BiSb3Te6 (R-3m, no. 166) was studied in evGW0, where its calculated band gap equals 0.58 eV. As measured, BiSb3Te6 (alloy, R-3m) has a band gap of 0.17 eV (FTIR absorption edge).
Within r2SCAN+rVV10, SiS2 (P63mc) is found to have a calculated band gap of 1.60 eV.
TiGeO4 (P-42_1m, no. 113) was studied in DD-r2SCANH with spin-orbit coupling, where its calculated band gap equals 3.69 eV.
Sr8ZnMn3Ge8O4S24 (I-4) was studied in hybrid DFT (HSE06), where its calculated band gap equals 3.37 eV.
Within hybrid DFT (HSE06), Ag2CdSiTe4 (I-42m) is found to have a calculated band gap of 1.07 eV.
pyrochlore In2Ge2O7 was studied in hybrid DFT (HSE06), where its calculated band gap equals 3.14 eV. Experiment gives In2Ge2O7 (C2/m) a band gap of 4.43 eV.
Zn16Si16Sb31N (C2) was studied in HSEsol, where its calculated band gap equals 0.55 eV.
Bi7Ta3O18 (P1, no. 1) was studied in an optimally tuned hybrid with spin-orbit coupling, where its calculated band gap equals 3.49 eV.
Ba3Hf2Se7 (I4/mmm, no. 139) was studied in G0W0 with spin-orbit coupling, where its calculated band gap equals 1.31 eV.
Within DD-RSH-CAM with spin-orbit coupling, GaAl3O6 (R-3, no. 148) is found to have a calculated band gap of 8.71 eV. Experimentally, GaAl3O6 (alloy, R-3c) has a band gap of 7.88 eV (film, XPS energy-loss onset).
La7Ir5 (C2/m, no. 12) was studied in DFT (r2SCAN), where its calculated band gap equals 0.00 eV.
Within r2SCAN+rVV10, rhombohedral LaAlO3 (R-3c, no. 167) is found to have a calculated band gap of 4.33 eV. When LaAlO3 (R-3c) is measured, the band gap is 5.6 eV (single crystal, optical measurement).
Within r2SCAN+rVV10, Hg7In32IrSe24 (P1, no. 1) is found to have a calculated band gap of 0.00 eV.
LiHgAsO4 (Cmcm) was studied in hybrid DFT (HSE06), where its calculated band gap equals 2.68 eV.
anti-Ruddlesden–Popper Ca4Bi2O was studied in DD-r2SCANH with spin-orbit coupling, where its calculated band gap equals 1.15 eV.
(H3O)4HfRuF12 (P-1, no. 2) was studied in hybrid DFT (HSE06), where its calculated band gap equals 2.68 eV.
In2Si2O7 (Fd-3m, no. 227) was studied in G0W0 with spin-orbit coupling, where its calculated band gap equals 4.35 eV.
Within r2SCAN+rVV10, KBa3LaIn4Bi5 (Pc) is found to have a calculated band gap of 0.00 eV.
Within hybrid DFT (HSE06), Ca12OsV7O32 (P1, no. 1) is found to have a calculated band gap of 2.29 eV.
Within hybrid DFT (HSE06), YInO3 (P6_3cm, no. 185) is found to have a calculated band gap of 3.60 eV. When it is measured, the band gap is 3.8 eV (powder, diffuse reflectance edge).
Within HSEsol, In4Sb3As (I-42m, no. 121) is found to have a calculated band gap of 0.32 eV.
Within hybrid DFT (HSE06), Ca4Zr3O10 (Pbca, no. 61) is found to have a calculated band gap of 5.68 eV.
Within hybrid DFT (HSE06), K4ZrS4 (P42/nmc) is found to have a calculated band gap of 4.32 eV.
Within DD-r2SCANH with spin-orbit coupling, BaWN3 (P2_1/c, no. 14) is found to have a calculated band gap of 2.48 eV.
MgTiTeO6 (P42nm) was studied in r2SCAN+U, where its calculated band gap equals 2.46 eV.
Within DFT (r2SCAN), BaGaSiH (P3m1, no. 156) is found to have a calculated band gap of 0.77 eV.
Within hybrid DFT (HSE06), Mg16Cr7N24Se (Pm, no. 6) is found to have a calculated band gap of 0.67 eV.
CdC5N4H5Cl3 (P21/c) was studied in hybrid DFT (HSE06), where its calculated band gap equals 4.31 eV.
HgSnS (P2_1/m, no. 11) was studied in hybrid DFT (HSE06), where its calculated band gap equals 0.00 eV.
Mg4Cd11ZnTe16 (I-42m) was studied in HSEsol, where its calculated band gap equals 1.93 eV.
MoSbOF9 (P21/c) was studied in r2SCAN+rVV10, where its calculated band gap equals 4.15 eV.
Within hybrid DFT (HSE06), Be8Si8SbAs3P12 (C2) is found to have a calculated band gap of 1.51 eV.